- TlLiI2 [No. 123]: RPBE (remark: without LO-TO splitting) top zone-centre optical mode 123 cm⁻¹
- CdTe, +1.2% [001] uniaxial strain: rSCAN (remark: without LO-TO splitting) top zone-centre optical mode 137 cm⁻¹; vs lab value: unstrained CdTe (F-43m): highest zone-centre phonon = 141 cm⁻¹ (Raman scattering)
- LiCuZrS3 [No. 63]: PET-OMat-S (machine-learned potential) (remark: without LO-TO splitting) top zone-centre optical mode 336 cm⁻¹
- YSc7N8 [No. 123]: PET-OMat-S (machine-learned potential) (remark: without LO-TO splitting) top zone-centre optical mode 616 cm⁻¹
- IrCoAl4 [No. 123]: DFT-LDA (remark: without LO-TO splitting) top zone-centre optical mode 432 cm⁻¹
- CdZnSe2 [P3m1]: GGA-PBEsol (remark: without LO-TO splitting) top zone-centre optical mode 211 cm⁻¹
- LaIrGe3 [No. 107], pressure: 6 GPa: MACE-MPA-0 (machine-learned potential) (remark: without LO-TO splitting) top zone-centre optical mode 266 cm⁻¹
- InBi [No. 225]: GGA-PBEsol (remark: without LO-TO splitting) top zone-centre optical mode 95 cm⁻¹
- WZ InAs: GFN1-xTB (tight binding) (remark: without LO-TO splitting) top zone-centre optical mode 232 cm⁻¹; vs lab value: InAs (P63mc): highest zone-centre phonon = 217.2 cm⁻¹ (nanostructure, 78 K, Raman scattering)
- B3 BeS, -2% [001] uniaxial strain: PBEsol+D3(BJ)-ATM (remark: without LO-TO splitting) top zone-centre optical mode 602 cm⁻¹
- Al3As2Sb [P3m1]: vdW-DF-cx (remark: without LO-TO splitting) top zone-centre optical mode 370 cm⁻¹
- Ga2Pb [Fd-3m]: PET-OMat-S (machine-learned potential) (remark: without LO-TO splitting) top zone-centre optical mode 165 cm⁻¹
- CoCuAl [F-43m]: SevenNet-0 (machine-learned potential) (remark: without LO-TO splitting) top zone-centre optical mode 311 cm⁻¹
- Cd2SSe [P4/mmm], +0.8% uniaxial strain along [001]: MACE-MPA-0 (machine-learned potential) (remark: without LO-TO splitting) top zone-centre optical mode 180 cm⁻¹
- HfNbN2 [No. 187], -1% [11-20] uniaxial strain: SevenNet-0 (machine-learned potential) (remark: without LO-TO splitting) top zone-centre optical mode 607 cm⁻¹
- BiGaN2 [P4/mmm]: PET-MAD-S 1.6 (machine-learned potential) (remark: without LO-TO splitting) top zone-centre optical mode 284 cm⁻¹